When SbB3N4 in Pmm2 (cell parameters taken from AlB3N4) is calculated with rev-vdW-DF2, the electronic density of states near the Fermi level (within about 0.2 eV) is 0.310 states/eV per atom.

When ordered Cd0.25Hg0.75Te in P-4m2 (under +1.5% shear between [100] and [001]) is calculated with DFT-PBEsol (remark: without LO-TO splitting), the highest optical phonon frequency at Γ is 145 cm⁻¹.

We ran HSE06@PBE on GaN in P63/mmc (initialized in the NiAs-type phase) and found that its calculated Eg (direct) is 2.400 eV. As measured, GaN (wurtzite, P63mc) has a band gap of 3.4 eV (at Γ).

We ran PET-OMAD-S (machine-learned potential) on LaGa2N3 in P-3m1 and found that its volume per atom is 12 Å³/atom.

When IrPt2NiSi4 in Pm (at 8 GPa) is calculated with DFT-PBEsol, the calculated Eg is 0.0 eV.

When costibite CoSbS is calculated with DFT-PBEsol, the electronic density of states near the Fermi level (within about 0.2 eV) is 0.172 states/eV per atom.

We ran MACE-MPA-0+D3(BJ) (machine-learned potential) on Ba2ZrSnO6 in P4/mmm (remark: without LO-TO splitting) and found that its highest optical phonon frequency at Γ is 710 cm⁻¹.

When Zr4WSi5 in R-3m is calculated with DFT-PBEsol, the calculated Eg is 0.0 eV.

When CoAg3 in Cmmm is calculated with PW91, the electronic density of states near the Fermi level (within about 0.2 eV) is 0.733 states/eV per atom, the mean Fermi speed is 4.370 10⁵ m/s, the spin polarisation near the Fermi level is -59.70 % and the largest local spin magnetic moment μ_spin is 1.804 μB.

When ordered Ga0.5Al0.5As in P3m1 ((0001) biaxial strain, ε∥ = +1.5%, ε⊥ = 0) is calculated with DFT-PBEsol (remark: doubtful), the longest As–neighbour distance in the first coordination sphere is 2.492 Å.

We ran DFT-PBE on AlAg in R-3m (cell parameters taken from AlCu) and found that its ⟨dNN⟩ is 2.610 Å and its mean distance between the silver site and the 12 closest atoms is 2.696 Å.

When Cd2BeS2Se in Imm2 is calculated with PET-OMAD-S (machine-learned potential), the ΔHf is -0.7 eV per atom.

We ran DFT (LDA) on ordered ScIn0.5Al0.5O3 in R3 and found that its ΔHf is -3.3 eV per atom.

We ran DFT-PBE on GeSb7 in R3m and found that its K0 is 32 GPa.

When SrLa2Cr2O7 in I4/mmm is calculated with PBE+U, the volume per atom is 13 Å³/atom.

When MgFeO2 in R-3m is calculated with optB86b-vdW, the magnetic moment is 1.0 μ_B/atom.

When ordered PbS0.5Se0.5 in R-3m is calculated with revTPSS, the calculated Eg is 0.4 eV. In experiments on PbS0.5Se0.5 (alloy, Fm-3m), the band gap is 0.33 eV (300 K).

When ordered Mg0.25Zn0.75O in I-42m ((001) biaxial strain, ε∥ = +2.4%, ε⊥ = 0) is calculated with PBE+U, the calculated Eg (direct) is 1.689 eV. Experiment gives Mg0.25Zn0.75O (alloy, P63mc) a band gap of 3.83 eV (film, optical absorption).

When ordered Sc0.5Ga0.5N in R-3m is calculated with mBJ, the mh* (harmonic average over directions) is 0.786 m₀.

We ran DFT-PBEsol on TaRuCo2 in P4/mmm (+1.8% shear strain between [110] and [001]) and found that its electronic density of states near the Fermi level (within about 0.2 eV) is 1.072 states/eV per atom and its mean Fermi speed is 3.127 10⁵ m/s.

When HfWTi3C5 in R3m ((0001) biaxial strain, ε∥ = -1.5%, ε⊥ = 0) is calculated with DFT-PBE, the calculated Eg is 0.0 eV.

When In2AgSn in P-3m1 is calculated with SevenNet-0 (machine-learned potential) (remark: doubtful: it relaxed to a cell whose proportions differ from the given one's by over 8%; without LO-TO splitting), the highest optical phonon frequency at Γ is 99 cm⁻¹.

We ran DFT-r2SCAN on MnFe3Pd2Pt2 in P4mm (-3.6% strain applied along the [001] axis) and found that its electronic density of states near the Fermi level (within about 0.2 eV) is 0.638 states/eV per atom, its spin polarisation near the Fermi level is -66.47 % and its largest local spin magnetic moment μ_spin is 4.131 μB.

We ran DFT-PBE on half-Heusler TiCoAs and found that its K0 is 173 GPa.

When Hf2ZrSnO8 in Pmm2 is calculated with DFT-PBEsol, the volume per atom is 11 Å³/atom.

When GeSi2S6 in C222 is calculated with MACE-MPA-0 (machine-learned potential) (remark: without LO-TO splitting), the highest optical phonon frequency at Γ is 476 cm⁻¹.

When Pb2WO5 in C2/m is calculated with DFT-r2SCAN (remark: doubtful: it includes the strain energy of another functional's geometry), the ΔHf is -1.9 eV per atom.

When Sc2InN3 in P-3m1 is calculated with DFT-PBEsol, the calculated Eg is 0.4 eV.

When HgMnSSe in Cm (+1.5% biaxial strain in the (001) plane) is calculated with DFT-PBEsol, the longest Mn–neighbour distance in the first coordination sphere is 2.520 Å and the ε⊥ (normal to the (001) plane) is -1.401 %.

When WReSe4 in P-6m2 is calculated with PBE+D3(BJ), the volume per atom is 20 Å³/atom.

When LiNbO3-type NiTiO3 ((0001) plane strained biaxially by -2%) is calculated with PET-OMat-S (machine-learned potential), the elastic strain energy is 8.659 meV per atom and the average in-plane normal stress (+ tensile, − compressive) is -6.851 GPa.

We ran PET-OMat-S (machine-learned potential) on Nb5Mo3 in R32 and found that its C44 is 70.26 GPa, its Poisson's ratio (Hill) is 0.386, its polycrystalline longitudinal sound velocity is 5.478 km/s, its transverse elastic wave velocity in the polycrystal is 2.361 km/s and its ΘD (elastic) is 304.9 K.